Simulation summary

DFT-PBE gives N substituting for O (4-fold site) in hexagonal La2O3 (P-3m1) (1 in 18) a unit-cell edge length a of 3.949 Å, a c of 6.181 Å, an average distance from the dopant site to its 4 nearest neighbors of 2.431 Å and a per-atom volume change ΔV/V0 of 0.298 %. PBE+D3(BJ) predicts that Ag substituting for Cu in Cu2ClBr (P42cm) (1 in 16) has a unit-cell edge length a of 3.899 Å, a c of 11.98 Å, an average distance from the dopant site to its 2 nearest neighbors of 2.479 Å and a per-atom volume change ΔV/V0 of 1.385 %. DFT-PBE gives D022 ZrAl3 (I4/mmm, No. 139) a unit-cell edge length a of 3.959 Å and a c of 9.016 Å. DFT (r2SCAN) gives orthorhombic Si8 Ti3 Zr1 (Amm2, No. 38) a unit-cell edge length a of 7.172 Å, a b-axis lattice constant of 3.572 Å and a c of 13.92 Å. r2SCAN+D3(BJ) gives the point defect P_S (site 3 of 3) in trigonal Ga8 S3 Se5 (P3m1, No. 156) (1 out of 9) a unit-cell edge length a of 3.703 Å, a c of 31.41 Å, an average distance from the dopant site to its 3 nearest neighbors of 2.320 Å and a per-atom volume change ΔV/V0 of -0.472 %. rev-vdW-DF2 gives the point defect Sb_Se (site 2 of 3) in trigonal Hf2 Se6 Ta1 (P-3m1, No. 164) (1 out of 24) a unit-cell edge length a of 3.651 Å, a c of 18.60 Å, an average distance from the dopant site to its 3 nearest neighbors of 2.835 Å and a per-atom volume change ΔV/V0 of 0.537 %. DFT (r2SCAN) gives δ′-NbN a unit-cell edge length a of 2.926 Å, a c of 5.847 Å, a mass density of 8.189 g cm⁻³, an average nearest-neighbor distance of 2.234 Å and a shortest nearest-neighbor distance of 2.234 Å. When it is measured, a = 2.97, c = 5.55 Å (δ'). When NbN (phase not stated) is measured, the density is 8.4 g/cm³ (298 K). PBE+D3(BJ) predicts that the point defect Sb_Te (site 1 of 2) in trigonal Mo2 S1 Se1 Te2 (P3m1, No. 156) (1 out of 8) has a unit-cell edge length a of 3.363 Å, a c of 12.81 Å, an average distance from the dopant site to its 3 nearest neighbors of 2.779 Å and a per-atom volume change ΔV/V0 of -0.577 %. DFT (r2SCAN) predicts that paraelectric CsH2PO4 has a unit-cell edge length a of 4.917 Å, a b-axis lattice constant of 6.295 Å and a c of 7.883 Å. Measurements on it find a = 7.907, b = 6.388, c = 4.888 Å (monoclinic, paraelectric room-temperature phase, 300 K, powder X-ray diffraction, on the paper's own axes). DFT-PBEsol predicts that the point defect Si_Hf (site 2 of 2) in orthorhombic Hf3 O8 Zr1 (Pmm2, No. 25) (1 out of 6) has a unit-cell edge length a of 3.500 Å, a b-axis lattice constant of 7.158 Å, a c of 5.189 Å, an average distance from the dopant site to its 4 nearest neighbors of 1.688 Å and a per-atom volume change ΔV/V0 of -0.997 %. DFT (r2SCAN) predicts that monoclinic Co1 Hf1 Ni1 Si2 (C2/m, No. 12) has a unit-cell edge length a of 10.32 Å, a b-axis lattice constant of 3.700 Å and a c of 7.399 Å. DFT-PBE gives the point defect Ga_Si in willemite-II Si3N4 (1 out of 12) a unit-cell edge length a of 6.537 Å, an average distance from the dopant site to its 4 nearest neighbors of 1.919 Å and a per-atom volume change ΔV/V0 of 2.248 %. DFT-PBE predicts that trigonal Mg1 O2 Zn1 (P3m1, No. 156) has a unit-cell edge length a of 3.298 Å and a c of 15.64 Å. DFT-PBE gives orthorhombic Ge1 Hf1 O4 (Cmmm, No. 65) a unit-cell edge length a of 6.570 Å, a b-axis lattice constant of 6.713 Å, a c of 3.081 Å, a mass density of 7.700 g cm⁻³, an average nearest-neighbor distance of 1.959 Å and a shortest nearest-neighbor distance of 1.914 Å. PBE+D3(BJ) predicts that the point defect Sb_S (site 1 of 3) in trigonal Mo1 S3 Te1 Ti1 (P3m1, No. 156) (doped with 8.33% antimony) has a unit-cell edge length a of 3.291 Å, a c of 12.56 Å, an average distance from the dopant site to its 3 nearest neighbors of 2.739 Å and a per-atom volume change ΔV/V0 of 2.247 %. DFT (r2SCAN) gives the point defect In_Zn (next to 1 S and 3 Te) in monoclinic Mg2 S3 Te3 Zn4 (Cm, No. 8) (1 out of 12) a unit-cell edge length a of 7.241 Å, a b-axis lattice constant of 12.54 Å, a c of 6.823 Å, an average distance from the dopant site to its 4 nearest neighbors of 2.687 Å and a per-atom volume change ΔV/V0 of 2.412 %. DFT-PBE predicts that trigonal Ir1 Sn1 (P-3m1, No. 164) has a unit-cell edge length a of 4.035 Å and a c of 5.656 Å. DFT-PBE gives Ga substituting for Si (site 2 of 9) in GeSi3 (Pm) (1 in 18) a unit-cell edge length a of 6.792 Å, a b-axis lattice constant of 3.916 Å, a c of 9.612 Å, an average distance from the dopant site to its 4 nearest neighbors of 2.420 Å and a per-atom volume change ΔV/V0 of 0.720 %. DFT (r2SCAN) gives orthorhombic Ag3Sn a unit-cell edge length a of 4.844 Å, a b-axis lattice constant of 6.006 Å, a c of 5.182 Å, a mass density of 9.743 g cm⁻³, an average nearest-neighbor distance of 2.954 Å and a shortest nearest-neighbor distance of 2.949 Å. In the lab, it shows a = 2.99, c = 4.81 Å (on the paper's own axes) and a density of 9.93 g/cm³ (Cu3Ti type (oP8)). DFT-PBEsol gives CoPd (C2/m) a unit-cell edge length a of 8.806 Å, a b-axis lattice constant of 2.648 Å, a c of 4.493 Å, a mass density of 10.78 g cm⁻³, an average nearest-neighbor distance of 2.503 Å and a conventional unit-cell parameter β of 103.4 degrees. DFT-PBEsol gives the point defect C_N (next to 3 Al and 1 Ga) in trigonal Al1 Ga3 N2 P2 (P3m1, No. 156) (1 out of 8) a unit-cell edge length a of 3.457 Å, a c of 11.79 Å, an average distance from the dopant site to its 4 nearest neighbors of 2.012 Å and a per-atom volume change ΔV/V0 of -0.169 %. DFT (LDA) predicts that orthorhombic MgGeN2 has a unit-cell edge length a of 5.460 Å, a b-axis lattice constant of 6.565 Å, a c of 5.135 Å, a mass density of 4.509 g cm⁻³, an average nearest-neighbor distance of 1.899 Å and a mean Ge–neighbor distance (4 nearest neighbors) of 1.855 Å. Experimentally, it has a = 5.494, b = 6.611, c = 5.166 Å (wurtzite-derived orthorhombic, powder, on the paper's own axes) and a density of 4.41 g/cm³ (X-ray density, X-ray powder diffraction). DFT-PBE predicts that the point defect C_N in hexagonal Mo1 N2 Ti1 (P-6m2, No. 187) (+0.8% equibiaxial strain parallel to (0001), C doping level 25%) has a unit-cell edge length a of 2.889 Å, a c of 5.584 Å, an average distance from the dopant site to its 6 nearest neighbors of 2.170 Å and a per-atom volume change ΔV/V0 of 0.305 %. DFT-PBE gives trigonal Ge2 Nb1 (P3212, No. 153) a unit-cell edge length a of 5.000 Å and a c of 6.815 Å. DFT-PBEsol gives the point defect Ge_P (next to 1 B) in monoclinic Al1 B1 P2 (C2/m, No. 12) (doped with 25% germanium) a unit-cell edge length a of 12.12 Å, a b-axis lattice constant of 3.274 Å, a c of 6.480 Å, a mean shortest interatomic distance from the doping site of 2.050 Å and a per-atom volume change ΔV/V0 of 2.300 %. DFT-PBEsol gives hexagonal Cu3 Ge1 (P-6m2, No. 187) a unit-cell edge length a of 2.691 Å and a c of 8.197 Å. DFT (r2SCAN) gives As substituting for Ge (site 2 of 5) in SnGe7 (Amm2) (14.3% As) a unit-cell edge length a of 4.170 Å, a b-axis lattice constant of 8.200 Å, a c of 11.76 Å, an average distance from the dopant site to its 4 nearest neighbors of 2.549 Å and a per-atom volume change ΔV/V0 of 3.248 %. DFT-PBEsol predicts that zinc-blende HgSe (F-43m) has a unit-cell edge length a of 6.146 Å, a mass density of 7.998 g cm⁻³, an average nearest-neighbor distance of 2.661 Å and a shortest nearest-neighbor distance of 2.661 Å. Experimentally, it has a = 6.08 Å (zincblende) and a density of 8.24 g/cm³ (zincblende). DFT (LDA) predicts that orthorhombic ZnGeN2 (Pna21, No. 33) has a unit-cell edge length a of 5.402 Å, a b-axis lattice constant of 6.340 Å, a c of 5.143 Å, a mass density of 6.260 g cm⁻³, an average nearest-neighbor distance of 1.888 Å and a shortest nearest-neighbor distance of 1.853 Å. In the lab, ZnGeN2 (Pna21) shows a = 5.467, b = 6.446, c = 5.191 Å (powder XRD, on the paper's own axes). DFT-PBE gives the point defect Si_As in tetragonal As2 Co2 Sr1 (I4/mmm, No. 139) (doped with 25% silicon) a unit-cell edge length a of 4.044 Å, a c of 10.86 Å, an average distance from the dopant site to its 4 nearest neighbors of 2.261 Å and a per-atom volume change ΔV/V0 of -3.282 %. DFT (r2SCAN) predicts that ScIn5N6 (R3) has a unit-cell edge length a of 6.138 Å and a c of 17.04 Å. DFT (r2SCAN) gives the point defect Ge_Si (site 1 of 2) in tetragonal O8 Sc1 Si2 Ta1 (I-4m2, No. 119) (1 out of 6) a unit-cell edge length a of 6.513 Å, a c of 5.966 Å, an average distance from the dopant site to its 4 nearest neighbors of 1.725 Å and a per-atom volume change ΔV/V0 of 1.429 %.